First-principles data

At the r2SCAN+U level, monoclinic CuMnO2 (space group No. 12) shows a V/N of 11.6 Å³ per atom. Experiment gives it a volume of 11.38 Å³/atom (diffraction).

According to DFT-r2SCAN, orthorhombic LiSn (space group No. 74) has a V/N of 20.7 Å³ per atom. Experimentally, LiSn (P2/m) has a volume of 20.53 Å³/atom (diffraction).

At the DFT-r2SCAN level, Hg2ZrF6 (space group R3) shows a V/N of 17.7 Å³ per atom.

At the DFT-r2SCAN level, hexagonal LiNi3Sn2 (space group No. 191) shows a V/N of 16.3 Å³ per atom.

At the r2SCAN+rVV10 level, gamma-KNO3 shows a V/N of 14.2 Å³ per atom. Experimentally, it has a volume of 15.53 Å³/atom (298 K, diffraction).

According to DFT-r2SCAN, hexagonal RbBC7 (space group No. 187) has a V/N of 13.9 Å³ per atom.

At the DFT-HSE06 level, rhombohedral SrSb2O6 (space group No. 155) shows a V/N of 13.1 Å³ per atom. When SrSb2O6 (P-31m) is measured, the volume is 14.35 Å³/atom (294 K, diffraction).

At the r2SCAN+D3 level, rhombohedral Bi2TeS2 (space group No. 166) shows a V/N of 28.9 Å³ per atom.

According to DFT-r2SCAN, triclinic BaSn4O2(BO3)2 (space group No. 2) has a V/N of 19.2 Å³ per atom.

According to r2SCAN+rVV10, monoclinic YSbO3 (space group No. 14) has a V/N of 16.2 Å³ per atom.

At the r2SCAN+rVV10 level, Cs2NbO3F (space group Cm) shows a V/N of 18.2 Å³ per atom.

According to DFT-r2SCAN, xenotime-type ScAsO4 has a V/N of 11.5 Å³ per atom.

According to DFT-r2SCAN, tetragonal Cs2Hg3PbBi4 (space group No. 115) has a V/N of 37.1 Å³ per atom.

At the r2SCAN+rVV10 level, Zr2BN (space group R-3m) shows a V/N of 12.9 Å³ per atom.

At the DFT-r2SCAN level, tetragonal ReSiP (space group No. 107) shows a V/N of 13.3 Å³ per atom.

At the DFT-r2SCAN level, trigonal Ru2Ir7C (space group No. 164) shows a V/N of 13.3 Å³ per atom.

At the DFT-r2SCAN level, tetragonal Ti2RhH2 (space group No. 139) shows a V/N of 10.2 Å³ per atom.

At the DFT-r2SCAN level, tetragonal RbLi2AcF6 (space group No. 123) shows a V/N of 12.3 Å³ per atom.

At the PBE0 level, monoclinic Ba2Ti2SiO8 (space group No. 7) shows a V/N of 15.8 Å³ per atom.

According to r2SCAN+rVV10, Zr3Te (space group I-4) has a V/N of 22.8 Å³ per atom.

At the r2SCAN+rVV10 level, Sb (space group Im-3m) shows a V/N of 26.5 Å³ per atom. In the lab, Sb (R-3m) shows a volume of 30.14 Å³/atom (diffraction).

At the DFT-r2SCAN level, monoclinic Li4ZnO3 (space group No. 5) shows a V/N of 9.1 Å³ per atom.

At the DFT-r2SCAN level, tetragonal V3Fe5H (space group No. 123) shows a V/N of 11.2 Å³ per atom.

At the r2SCAN+rVV10 level, 2H-WS2 (space group P63/mmc) shows a V/N of 18.1 Å³ per atom. Measurements on it find a volume of 17.68 Å³/atom (diffraction).

According to r2SCAN+rVV10, tetragonal TiSn2O4 (space group No. 135) has a V/N of 15.2 Å³ per atom.

At the r2SCAN+U level, orthorhombic WO3 (space group No. 46) shows a V/N of 13.6 Å³ per atom. Measurements on WO3 (P21/c) find a volume of 13.24 Å³/atom (diffraction).

According to DFT-r2SCAN, orthorhombic NaRh2P2 (space group No. 38) has a V/N of 18.7 Å³ per atom.

According to DFT-r2SCAN, tetragonal Y2Sc2Pb2C (space group No. 139) has a V/N of 23.5 Å³ per atom.

According to r2SCAN+rVV10, RbAgCrO4 (space group Cmcm) has a V/N of 15.8 Å³ per atom.

According to r2SCAN+rVV10, tetragonal CsCuF4 (space group No. 140) has a V/N of 18.6 Å³ per atom.

According to r2SCAN+rVV10, tetragonal Sr5Sn3 (space group No. 140) has a V/N of 37.4 Å³ per atom. Measurements on it find a volume of 36.60 Å³/atom (diffraction).

According to DFT-r2SCAN, rhombohedral Al2CO (space group No. 166) has a V/N of 9.1 Å³ per atom.